{"compound": "C3H5N3O8", "space_group": "Cmc2_1, no. 36", "system": "P = 4 GPa", "method": "r2SCAN+D3(BJ)", "lattice parameter a [Å]": 13.56, "b [Å]": 8.911, "unit cell dimension c [Å]": 5.389, "mass per unit volume [g/cm³]": 2.152, "average nearest-neighbour interatomic distance [Å]": 1.174, "distance from carbon to the closest atom in its first coordination shell [Å]": 1.082, "measured": "C3H5N3O8 (Cmc21): a = 14.046, b = 9.607, c = 5.903 Å (293 K, diffraction, on the paper's own axes)"}
{"compound": "cadmium silver arsenide (CdAg4As2)", "space_group": "R-3m, no. 166", "method": "PET-OMAD-S (machine-learned potential)", "volume per atom [Å³ per atom]": 18.1}
{"compound": "tantalum selenide (Ta2Se)", "space_group": "P4/nmm, no. 129", "system": "-3% equibiaxial strain in (001)", "method": "HSE06+D3(BJ)", "volume per atom [Å³ per atom]": 16.6, "measured": "unstrained Ta2Se (P4/nmm): volume 18.67 Å³/atom (diffraction)"}
{"compound": "Ba2CoB2O6", "space_group": "R-3m, no. 166", "system": "+1.2% equibiaxial strain in (0001)", "method": "PBEsol", "spin polarization near the Fermi level [%]": -99.91, "largest on-site spin moment [μB]": 2.578, "energy relative to the unstrained structure [meV/atom]": 2.983, "mean in-plane normal stress in the tension-positive convention [GPa]": 3.541}
{"compound": "TiNi4Cu intermetallic", "space_group": "F-43m, no. 216", "system": "P = 10 GPa", "method": "PBEsol", "reflectance (589 nm) [%]": 61.96, "real part of the complex refractive index at 589 nm": 2.799, "imaginary refractive index (589 nm)": 3.872, "real part of the complex refractive index at 193 nm": 0.792, "imaginary refractive index (193 nm)": 2.018}
{"compound": "lanthanum palladium phosphide (La2Pd4P3)", "space_group": "I-4m2, no. 119", "method": "MACE-MPA-0 (machine-learned potential)", "volume per atom [Å³ per atom]": 19.1}
{"compound": "CO", "space_group": "F-43m, no. 216", "method": "r2SCAN+rVV10", "mean density of states in a window of roughly ±0.2 eV centred on EF [states/eV per atom]": 0.254, "average electron speed at the Fermi level [10⁵ m/s]": 4.343, "ΔE relative to P213 [meV/atom]": 2710}
{"compound": "Ta2Co2Al", "space_group": "P4/mbm", "method": "WC", "calculated band gap Eg [eV]": 0.00}
{"compound": "zirconium palladium sulfide (Zr2PdS6)", "space_group": "P-1, no. 2", "method": "SevenNet-0+D3(BJ) (machine-learned potential)", "remark": "doubtful: it relaxed to a cell whose proportions differ from the given one's by over 8%", "compression modulus [GPa]": 55}
{"compound": "Co2NiAl", "space_group": "P4/mmm", "method": "PBEsol+SOC", "magnetization M [μ_B/atom]": 0.71}
{"compound": "Sr2CoSbO6", "space_group": "I4/m, no. 87", "method": "r2SCAN-L", "remark": "not the ground state", "volume per atom [Å³ per atom]": 12.6}
{"compound": "Ag2HfS2Se", "space_group": "C2/m, no. 12", "system": "[010] axis strained uniaxially by +2%", "method": "HSE06", "calculated lowest direct band-gap energy E_dir [eV]": 2.099, "energy relative to the unstrained structure [meV/atom]": 2.133, "σ (uniaxial, tension positive) [GPa]": 1.256}
{"compound": "scandium iron gallium germanide (Sc3FeGa3Ge2)", "space_group": "P-62m, no. 189", "method": "r2SCAN", "E_f [eV atom⁻¹]": -0.63}
{"compound": "strontium ruthenium oxide (Sr3RuO6)", "space_group": "C2/m, no. 12", "system": "[100] axis strained uniaxially by -1%", "method": "r2SCAN", "longest Sr bond length in the first coordination shell [Å]": 2.568, "mean ε_trans [%]": 0.278}
{"compound": "Ag8Cu intermetallic", "space_group": "P-3m1, no. 164", "method": "HSE06", "remark": "doubtful: it includes the strain energy of another functional's geometry", "E_f [eV atom⁻¹]": 0.03}
{"compound": "ordered HgSe0.5Te0.5", "space_group": "Pmmn, no. 59", "method": "rSCAN", "remark": "doubtful: it includes the strain energy of another functional's geometry", "E_f [eV atom⁻¹]": -0.07}
{"compound": "CuInSeS", "space_group": "P1", "system": "P1 order with 58% unlike pairs", "method": "PET-OMat-S (machine-learned potential)", "relative energy E_rel (reference: Cc ordering) [meV/atom]": 27.06}
{"compound": "CN2OSe2", "space_group": "P2_12_12_1, no. 19", "system": "P = 2 GPa", "method": "PET-OMat-S+D3(BJ) (machine-learned potential)", "volume per atom [Å³ per atom]": 15.8}
{"compound": "Eu3ScPt4", "space_group": "P4/mmm", "method": "SevenNet-0 (machine-learned potential)", "E_f [eV atom⁻¹]": -1.01}
{"compound": "K2PbMo2O8", "space_group": "R-3m", "method": "AM05", "remark": "doubtful: it includes the strain energy of another functional's geometry", "E_f [eV atom⁻¹]": -2.02}
{"compound": "Co2TaAl intermetallic", "space_group": "P4/mmm, no. 123", "system": "in the Ti2TaAl lattice", "method": "PBEsol+SOC", "mean density of states in a window of roughly ±0.2 eV centred on EF [states/eV per atom]": 0.591, "largest on-site spin moment [μB]": 1.108, "max. abs. orbital moment on a single atom [μB]": 0.078, "measured": "unstrained Co2TaAl (Fm-3m): ordered moment 0.75 μB (for Co)"}
{"compound": "SnMo3S2Se6", "space_group": "P3m1, no. 156", "method": "r2SCAN+D3(BJ)", "mean density of states in a window of roughly ±0.4 eV centred on EF [states/eV per atom]": 0.177}
{"compound": "ZrHfCu intermetallic", "space_group": "P4/nmm, no. 129", "method": "PBEsol", "volume per atom [Å³ per atom]": 18.3}
{"compound": "BaLuTe2Cl", "space_group": "P4/mmm", "method": "TASK", "me* [m_e]": 0.29}